Crystal	Symmetry	System	Method	Remark	Result	observed
hexagonal Ca₂AuCuP₂	P-6m2	(10-10)-plane biaxial strain: +0.5%	HSE06	-	strain energy 0.436 meV/atom; average in-plane normal stress (+ tensile, − compressive) 0.676 GPa	-
trigonal YScCu₂O₄	P-3m1	-	r2SCAN	without LO-TO splitting	highest optical phonon frequency at Γ 737 cm⁻¹	-
orthorhombic Mo₂Sn₃Pb	Fmm2	-	HSE06	without LO-TO splitting	highest optical phonon frequency at Γ 224 cm⁻¹	-
Hf3TaRh2	P4/mmm	-	rev-vdW-DF2	-	E_f -0.59 eV per atom	-
rhombohedral In₆WO₁₂	R-3	(0001)-plane biaxial strain: -3%	PET-OMAD-S+D3(BJ) (machine-learned potential)	-	cell volume per atom 11.8 Å3/atom	unstrained In6WO12 (R-3): volume = 12.19 Å³/atom (diffraction)
hexagonal ordered Hg₀.₅Zn₀.₅Se	P6₃mc	-	r2SCAN	without LO-TO splitting	highest optical phonon frequency at Γ 228 cm⁻¹	-
monoclinic K₂Cd₂OSe₂	C2/m	(010)-plane biaxial strain: +3%	vdW-DF-cx	-	cell volume per atom 26.1 Å3/atom	-
cubic Ba₄Zr₃PbO₁₂	Im-3m	[111] axis strained by +1.6%, remaining dimensions unchanged	HSE06	without LO-TO splitting	highest optical phonon frequency at Γ 752 cm⁻¹	-
CdZnSi2SbP3	P1	-	r2SCAN	-	cell volume per atom 22.0 Å3/atom	-
trigonal Mo₃SnS₇Te	P3m1	[1-100] axis strained by +1%, remaining dimensions unchanged	PBEsol	-	calculated bandgap 0.00 eV	-
monoclinic Ba₂N₂F	C2/c	(001)-plane biaxial strain: +2%	OFR2	-	density of states within about 0.2 eV of the Fermi energy 0.396 states/eV per atom	-
chalcopyrite silver aluminium telluride	-	-	r2SCAN	-	calculated bandgap 1.69 eV	band gap = 2.2 eV (chalcopyrite)
3R-copper indium oxide	-	[11-20] axis strained uniaxially by -0.75%	r2SCAN	-	strain energy 0.346 meV/atom; uniaxial normal stress (compression negative) -1.082 GPa	-
tetragonal zinc indium selenide (ZnIn₂Se₄)	P-42m	+2% biaxial strain parallel to (001), zero out-of-plane strain	LDA	without LO-TO splitting	highest optical phonon frequency at Γ 221 cm⁻¹	-
tetragonal CsNa₂CuO₂	I4/mmm	-	PET-MAD-S 1.6+D3(BJ) (machine-learned potential)	-	C44 1.25 GPa; Hill-averaged Poisson ratio 0.405	-
orthorhombic BaSr₂SiO₅	Fmmm	-	SG4	-	ε_∞ (isotropic average) 3.657; static refractive index n(0) averaged over directions 1.912	-
monoclinic AlInPSb	Cm	-	r2SCAN+SOC	-	E_f -0.37 eV per atom	-
tetragonal RbHI₂	I4/mcm	lattice fixed to that of CsHI₂	PBEsol	-	low-frequency dielectric constant 10.3	-
tetragonal LaScGa₂	P4/mmm	[001] axis strained uniaxially by -0.5%	LDA	-	calculated bandgap 0.00 eV	-
monoclinic Mg₂CdSnTe₄	P2/m	-	BEEF-vdW	-	G_Hill 22.81 GPa; VRH Young's modulus 57.72 GPa; highest phonon frequency at q = 0 for the cell used in the calculation 192.2 cm⁻¹; Hill-averaged Poisson ratio 0.265; speed of sound (longitudinal, polycrystalline) 3.586 km s⁻¹; S-wave velocity of the polycrystalline material 2.028 km s⁻¹	-
tetragonal WZnAl₂	I4/mmm	-	r2SCAN	-	lattice parameter a 3.763 angstrom; lattice parameter c 8.238 angstrom; mass density 8.629 g/cm³; average nearest-neighbor distance 2.661 angstrom	-
monoclinic CuAl₅	C2/m	-	PBEsol	-	density of states within about 0.2 eV of the Fermi energy 0.395 states/eV per atom; G_Hill 35.27 GPa; VRH Young's modulus 94.19 GPa; orientationally averaged ρλ figure of merit 6.459 10⁻¹⁶ Ω m²; Hill-averaged Poisson ratio 0.335; speed of sound (longitudinal, polycrystalline) 6.280 km s⁻¹	-
tetragonal Zr₂N₂O	I4/mmm	-	HSE06	-	calculated bandgap 2.70 eV	-
orthorhombic Li₂MgCl₄	Cmmm	-	PBEsol+D3(BJ)	doubtful: it includes the strain energy of another functional's geometry	E_f -1.99 eV per atom	-